Computed values

r²SCAN run on hexagonal LaPtGe (lanthanum platinum germanide) (space group P63/mmc, No. 194) finished: formation energy = -1.17 eV per atom
r²SCAN run on orthorhombic Li3FeN2 (lithium iron nitride) (space group Ibam, No. 72) finished: formation energy = -0.56 eV per atom
r²SCAN run on monoclinic Li6Ni13Si6O32 (space group C2/m, No. 12) finished: formation energy = -1.88 eV per atom
HSEsol run on tetragonal LiLuO2 (lithium lutetium oxide) (space group I41/amd, No. 141) finished: formation energy = -3.10 eV per atom
r²SCAN+U run on monoclinic MnOF2 (space group C2/c, No. 15) finished: formation energy = -2.12 eV per atom
r²SCAN+rVV10 run on Cs2TiNbSe6 (space group Cm) finished: formation energy = -1.21 eV per atom
r²SCAN run on monoclinic La4Si2Bi (space group Cc, No. 9) finished: formation energy = -0.88 eV per atom
r²SCAN run on rhombohedral CrB2 (chromium boride) (space group R-3m, No. 166), spin polarization neglected finished: formation energy = -0.34 eV per atom; vs measured: CrB2 (P6/mmm): formation enthalpy -130 kJ/mol (298 K)
r²SCAN run on cubic TlOsCl6 (thallium osmium chloride) (space group F-43m, No. 216) finished: formation energy = -0.82 eV per atom
r²SCAN+U run on triclinic NiAuF6 (nickel gold fluoride) (space group P-1, No. 2) finished: formation energy = -1.51 eV per atom
r²SCAN+rVV10 run on SnIBr (space group Pnma) finished: formation energy = -0.69 eV per atom
r²SCAN+U run on orthorhombic NaGdTiO4 (sodium gadolinium titanium oxide) (space group Ama2, No. 40) finished: formation energy = -3.14 eV per atom
r²SCAN run on hexagonal Rh3B2 (rhodium boride) (space group P63/mmc, No. 194) finished: formation energy = -0.38 eV per atom
r²SCAN run on hexagonal Li3Sc2Mg2B2 (lithium scandium magnesium boride) (space group P-6m2, No. 187) finished: formation energy = -0.30 eV per atom
r²SCAN+U run on FeNF3 (space group I41md) finished: formation energy = -2.09 eV per atom
PBE run on cubic CoAlF6 (cobalt aluminum fluoride) (space group Fm-3m, No. 225), spin polarization neglected finished: formation energy = -2.54 eV per atom
r²SCAN+rVV10 run on monoclinic PbV2O6 (lead vanadium oxide) (space group C2/m, No. 12) finished: formation energy = -2.31 eV per atom; vs measured: PbV2O6 (Pnma): formation enthalpy -2.121 eV/atom (room-temperature solution calorimetry)
r²SCAN run on monoclinic intermetallic MnFe4Ir8 (space group Cm, No. 8) finished: formation energy = -0.12 eV per atom
r²SCAN run on LuCoSi (space group P63/mmc) finished: formation energy = -0.56 eV per atom
PBE run on orthorhombic Sc3FeC4 (scandium iron carbide) (space group Immm, No. 71) finished: formation energy = -0.45 eV per atom
r²SCAN+rVV10 run on tetragonal NpCl4 (neptunium chloride) (space group I41/amd, No. 141) finished: formation energy = -2.18 eV per atom; vs measured: formation enthalpy -992 kJ/mol (tetragonal, 298 K)
r²SCAN+rVV10 run on orthorhombic Tl2Cd2Te3 (thallium cadmium telluride) (space group Cmc21, No. 36) finished: formation energy = -0.42 eV per atom
r²SCAN+rVV10 run on CuC4N3 (space group R-3c) finished: formation energy = 0.55 eV per atom
r²SCAN run on tetragonal Ba3Y2O6 (barium yttrium oxide) (space group I4/mmm, No. 139) finished: formation energy = -3.24 eV per atom